{"compound": "rhombohedral ZnHgSeTe", "space_group": "#160", "method": "MACE-MPA-0 (machine-learned potential)", "formation energy [eV per atom]": -0.3}
{"compound": "tetragonal Ba2LaCu2VO8", "space_group": "#123", "method": "MACE-MPA-0 (machine-learned potential)", "remark": "without LO-TO splitting", "highest zone-center phonon [cm⁻¹]": 592}
{"compound": "orthorhombic potassium gold cadmium sulfide (K2Au4CdS4)", "space_group": "#72", "method": "PBE+D3", "remark": "doubtful: it includes the strain energy of another functional's geometry", "formation energy [eV per atom]": -0.6}
{"compound": "GeBiInTe4", "system": "sheet, +1.2% uniaxial strain along a shortest lattice vector", "method": "MS2", "remark": "doubtful: the gap is so narrow that the bands may be crossed or inverted", "calculated smallest direct gap [eV]": 0.857}
{"compound": "SrCaZr2O6", "space_group": "Imm2", "system": "at 20 GPa", "method": "LDA", "lattice constant a [Å]": 5.505, "lattice constant b [Å]": 7.700, "lattice constant c [Å]": 5.583, "density [g/cm³]": 5.699, "mean distance to the nearest neighbour [Å]": 2.065, "shortest distance from O to its first shell of neighbours [Å]": 2.013}
{"compound": "trigonal Ge7Si", "space_group": "#156", "system": "+1% biaxial strain in the (0001) plane", "method": "GFN1-xTB (tight binding)", "remark": "without LO-TO splitting", "highest zone-center phonon [cm⁻¹]": 306}
{"compound": "orthorhombic nickel cobalt boride (NiCoB2)", "space_group": "#31", "method": "MACE-MPA-0 (machine-learned potential)", "remark": "without LO-TO splitting", "highest zone-center phonon [cm⁻¹]": 679}
{"compound": "TiV4Si3", "space_group": "I4/mcm", "system": "+2.4% biaxial strain in the (001) plane, other dimensions held", "method": "r²SCAN", "calculated band gap [eV]": 0.0}
{"compound": "Y2Ga3N5", "space_group": "R-3m", "method": "PBEsol", "electron effective mass [electron masses]": 0.34}
{"compound": "aluminium nitride (AlN)", "system": "-1% uniaxial strain along [0001]", "method": "GW (G0W0 from LDA)", "calculated band gap [eV]": 5.7, "lab value": "unstrained AlN (P63mc): band gap 6.3 eV (direct)"}
{"compound": "cubic Li2NiIn intermetallic", "space_group": "#216", "method": "MACE-MPA-0 (machine-learned potential)", "bulk modulus [GPa]": 55}
{"compound": "Ga5AlP5As", "space_group": "Cm", "system": "at 1 GPa", "method": "r2SCAN+rVV10", "remark": "doubtful", "electron effective mass [electron masses]": 0.26}
{"compound": "Cd2SeTe", "space_group": "P-4m2", "method": "LDA", "elastic Debye temperature [K]": 174.5}
{"compound": "NaI", "space_group": "Fm-3m", "method": "PBEsol", "electron effective mass [electron masses]": 0.28}
{"compound": "stannous selenide (SnSe)", "system": "two-dimensional crystal, -2% biaxial strain in its plane", "method": "HSE06@PBE", "ionization energy [eV]": 4.3}
{"compound": "tetragonal hafnium zirconium titanium oxide (HfZr2TiO8)", "space_group": "#111", "system": "at 10 GPa", "method": "r2SCAN0", "calculated smallest direct gap [eV]": 6.313}
{"compound": "monoclinic tin silicide (SnSi7)", "space_group": "#6", "system": "+0.75% biaxial strain in the (100) plane", "method": "HSE03", "calculated band gap [eV]": 0.4}
{"compound": "monoclinic Na6S2HCl", "space_group": "#5", "method": "PBEsol", "density [g/cm³]": 1.557, "mean distance to the nearest neighbour [Å]": 2.470, "lattice constant a [Å]": 7.669, "lattice constant b [Å]": 6.636, "lattice constant c [Å]": 10.15, "β of the conventional cell [°]": 99.91}
{"compound": "BaZrPCl", "space_group": "R3m", "method": "PW91", "formation energy [eV per atom]": -1.4}
{"compound": "rhombohedral RbLiClBr", "space_group": "#160", "method": "PBEsol", "formation energy [eV per atom]": -1.8}
{"compound": "wurtzite cadmium(II) telluride", "system": "started as wurtzite", "method": "WC", "volume [Å³ per atom]": 34, "lab value": "CdTe (F-43m): volume 34.01 Å³/atom (diffraction)"}
{"compound": "monoclinic hafnium titanium iridium silicide (Hf2Ti5IrSi8)", "space_group": "#6", "method": "PBEsol", "lowest optical phonon at the zone centre (negative if imaginary) [cm⁻¹]": 66.61}
{"compound": "monoclinic In4GaPSb4", "space_group": "#8", "system": "-2% biaxial strain in the (010) plane", "method": "PBE", "lattice constant a [Å]": 14.74, "lattice constant b [Å]": 4.605, "lattice constant c [Å]": 10.88, "density [g/cm³]": 5.429, "mean distance to the nearest neighbour [Å]": 2.665, "shortest distance from Sb to its first shell of neighbours [Å]": 2.653}
{"compound": "marcasite-type ruthenium diarsenide", "space_group": "#58", "method": "PBE", "electron effective mass [electron masses]": 0.80}